Computed values

With r2SCAN, we obtain for FeSi (Pm-3m) (+2% biaxial strain in the (110) plane, other dimensions held) (remark: without LO-TO splitting) a highest-frequency Γ mode without LO–TO splitting of 327 cm^-1. Measurements on unstrained FeSi (cubic, P213) find a highest zone-centre phonon of 466 cm⁻¹ (single crystal, 20 K, infrared reflectivity with Kramers-Kronig analysis).

With PET-OMat-S (machine-learned potential), we obtain for PbSnNb₁₀ (C2/m) a formation energy of -0.01 eV per atom.

Calculations on SrRu2O6 (P-31m) with PBEsol yield a formation energy of -1.52 eV per atom.

Calculations on DyNaS₂ (R-3m) (-2% biaxial strain in the (11-20) plane) with PBEsol yield a net magnetization of 1.25 μ_B/atom.

With optB88-vdW, we obtain for Pb₃SnCa₂Te₆ (C2) (remark: doubtful: it includes the strain energy of another functional's geometry) a formation energy of -0.84 eV per atom.

Calculations on ZnMg₃O₄ (Pm) with PBEsol yield a theoretical minimum direct energy gap of 2.531 eV.

Calculations on Y2Au2Ga (Cmmm) with HSE06 yield a DOS near EF (about ±0.2 eV) of 0.446 states/eV per atom.

Calculations on Mg₄Cl₃FAt₄ (I-42m) with HSE06+D3 yield a theoretical bandgap of 2.23 eV.

Calculations on AlWNb₆ (Cmmm) with AM05 yield a DOS near EF (about ±0.2 eV) of 0.770 states/eV per atom.

With LAK, we obtain for zinc blende MgSe (F-43m) a volume per atom of 26.5 Å^3/atom.

With r2SCAN+rVV10, we obtain for Hg₆SSe₄Te (P3m1) (on the lattice of Cd6SSe4Te) a theoretical bandgap of 0.00 eV.

Calculations on SnAgCu (R-3m) with GAM yield a DOS near EF (about ±0.2 eV) of 0.351 states/eV per atom.

With MACE-MPA-0 (machine-learned potential), we obtain for GaIn₃Au₄Hf₄ (P-43m) a formation energy of -0.34 eV per atom.

Calculations on LiScSn2O6 (R3) (+2.4% uniaxial strain along [0001], other dimensions held) with PET-OMat-S (machine-learned potential) (remark: without LO-TO splitting) yield a highest-frequency Γ mode without LO–TO splitting of 624 cm^-1.

With PBEsol+D3(BJ), we obtain for Rb2AsI5 (I4mm) (remark: doubtful: it includes the strain energy of another functional's geometry) a formation energy of -1.16 eV per atom.

With PBEsol, we obtain for Sn₃Ga₂La₄Ge₃ (C2) a DOS near EF (about ±0.4 eV) of 0.474 states/eV per atom.